Experiment gives TiO2 (anatase, I41/amd) a smallest direct gap of 3.98 eV (experiment quoted from earlier work).
Task: estimate the DFT-r2SCAN result for TiO2 in No. 164.
Answer: calculated direct gap E_g^dir 2.23 eV